With DFT-HSE06, we obtain for GaAl3AsSb3 (P3m1) (+2.4% uniaxial strain along [0001]) a computed bandgap energy of 0.3 eV. With DFT-HSE06, we obtain for tetragonal NiPtHf2Ge2 (P-4m2) a computed bandgap energy of 0.4 eV. With r2SCAN+rVV10, we obtain for LaAuCuGa (R3m) a volume of 21 A^3/atom. Calculations on trigonal AlGa5P4As2 (P3m1) (+2% uniaxial strain along [11-20]) with DFT (LDA) yield a volume of 21 A^3/atom. Calculations on cubic OsNbLiGe (F-43m) with DFT-PBEsol yield a ν_H of 0.306, a longitudinal sound speed in the polycrystalline material of 5.399 km s⁻¹, a polycrystalline shear wave velocity of 2.852 km s⁻¹ and a θ_D^el of 393.1 K. Calculations on Mn6AlGaN2 (Fm-3m) with DFT-r2SCAN yield a volume of 12 A^3/atom. Calculations on monoclinic TaZr2Se4Te2 (C2/m) with r2SCAN+D3(BJ) (remark: without LO-TO splitting) yield a highest optical phonon frequency at Γ of 250 1/cm. With MACE-MPA-0 (machine-learned potential), we obtain for rhombohedral BiAlCd2O6 (R3) a heat of formation of -1.6 eV/atom. Calculations on tetragonal Ga2CdZr (P4/mmm) with PET-OMat-S (machine-learned potential) yield a bulk elastic modulus of 89 GPa. With ωB97X, we obtain for rhombohedral As2S2Se (R-3m) (on the lattice of Sb2S2Se) a computed lowest direct band-gap energy E_dir of 5.790 eV. Calculations on trigonal AlScPAs (P3m1) with DFT-r2SCAN yield a D_calc of 3.021 g/cc, an average nearest-neighbour interatomic distance of 2.461 Å, a lattice parameter a of 4.084 Å, a lattice parameter c of 13.53 Å and a mean distance d_avg of the 4 nearest atoms from the Sc site of 2.570 Å. With DFT-PBEsol, we obtain for tetragonal ZrScSi2Sb2 (P4mm) an elastic stiffness c33 of 179.1 GPa, an elastic stiffness c44 of 85.98 GPa, a ν_H of 0.194, a longitudinal sound speed in the polycrystalline material of 5.781 km s⁻¹, a polycrystalline shear wave velocity of 3.561 km s⁻¹ and a θ_D^el of 431.5 K. Calculations on monoclinic Sc2S2O6ClF (Pm) with DFT-PBEsol yield a heat of formation of -2.3 eV/atom. Calculations on rhombohedral SnPb6Te7 (R-3m) with r2SCAN+rVV10 (remark: doubtful: it includes the strain energy of another functional's geometry) yield a heat of formation of -0.5 eV/atom. With PET-MAD-S 1.6 (machine-learned potential), we obtain for tetragonal Au4AgCa2Sb3 (P-4m2) a heat of formation of -0.5 eV/atom. Calculations on tetragonal GaMnGe (P4/nmm) with AM05 yield a total magnetic moment per atom of 0.6 μB per atom. Measurements on it find a saturation moment per atom of 0.5533 μB (4.2 K, saturation magnetization). Calculations on scrutinyite-type tin dioxide (+2.4% biaxial strain in the (001) plane) with DFT-PBEsol yield a computed lowest direct band-gap energy E_dir of 0.967 eV. Experiment gives SnO2 (Pbcn) a band gap of 3.74 eV (film, optical transmission). Calculations on trigonal GaAl2Sc3N6 (P3m1) with DFT-HSE06 yield a computed bandgap energy of 4.0 eV. Calculations on hexagonal AlAuTi (P-6m2) with BEEF-vdW yield a heat of formation of -0.4 eV/atom. Calculations on hexagonal MoTiCAs (P-6m2) (on the lattice of TiNbCAs) with DFT-PBEsol yield a near-Fermi-level density of states (DOS, window half-width ≈ 0.2 eV) of 0.438 states/eV per atom. With DFT-HSE06, we obtain for Zn8Se3Te5 (P3m1) (remark: doubtful: it includes the strain energy of another functional's geometry) a heat of formation of -0.7 eV/atom. With r2SCAN+SOC, we obtain for rhombohedral SnRh2Ba (R-3m) (+1.5% uniaxial strain along [0001]) a near-Fermi-level density of states (DOS, window half-width ≈ 0.2 eV) of 0.695 states/eV per atom, an avg. Fermi velocity v_F of 4.296 10⁵ m/s, an E_strained − E_unstrained of 1.440 meV/atom and a stress along the uniaxial loading direction (positive for tension) of 1.230 GPa. Calculations on tetragonal PtMoNb2 (P4/mmm) with DFT-PBEsol yield a near-Fermi-level density of states (DOS, window half-width ≈ 0.2 eV) of 0.908 states/eV per atom, an avg. Fermi velocity v_F of 3.906 10⁵ m/s, a VRH shear modulus G of 67.41 GPa, a modulus of elasticity (Hill average) of 184.6 GPa, an elastic stiffness c11 of 324.7 GPa and an elastic stiffness c12 of 196.7 GPa. Calculations on TiNbSnC (P-6m2) with MS2 yield a computed bandgap energy of 0.0 eV. Calculations on hexagonal GaTi4C2S (P-6m2) with DFT (LDA) yield a computed bandgap energy of 0.0 eV. Calculations on LuTlSe2 (R-3m) with DFT-PBEsol yield an elastic stiffness c33 of 84.39 GPa, an elastic stiffness c44 of 32.18 GPa, a ν_H of 0.253, a longitudinal sound speed in the polycrystalline material of 3.172 km s⁻¹, a polycrystalline shear wave velocity of 1.824 km s⁻¹ and a θ_D^el of 201.5 K. With DFT-r2SCAN, we obtain for cubic AlCo2Si (Fm-3m) (+0.8% biaxial strain in the (110) plane) a D_calc of 6.578 g/cc, an average nearest-neighbour interatomic distance of 2.408 Å, a shortest bond length from Co to its first coordination sphere of 2.407 Å, a maximum first-shell bond length around cobalt of 2.433 Å and an out-of-plane strain normal to (110) of -0.543 %. Calculations on orthorhombic Pb2Zr (Cmcm) with DFT-HSE06 yield a volume of 25 A^3/atom. Calculations on orthorhombic AgScSrS3 (Cmcm) with AM05 (remark: doubtful: it includes the strain energy of another functional's geometry) yield a heat of formation of -1.4 eV/atom. With DFT-PBEsol, we obtain for tetragonal Ag2YSr (P4/mmm) (on the lattice of SrCaAg2) a (ρλ)_c of 12.62 10⁻¹⁶ Ω m². With DFT-r2SCAN, we obtain for trigonal FeNaO6Cl (P312) a frequency of the lowest Γ-point optical mode (negative values denote imaginary frequencies) of 160.4 1/cm. Calculations on Sr4SbAs (Cmcm) with DFT-r2SCAN yield a D_calc of 4.274 g/cc, an average nearest-neighbour interatomic distance of 3.273 Å, a lattice parameter a of 6.992 Å, a lattice parameter b of 17.34 Å, a lattice parameter c of 7.014 Å and a mean Sb–neighbor distance (9 nearest neighbors) of 3.479 Å.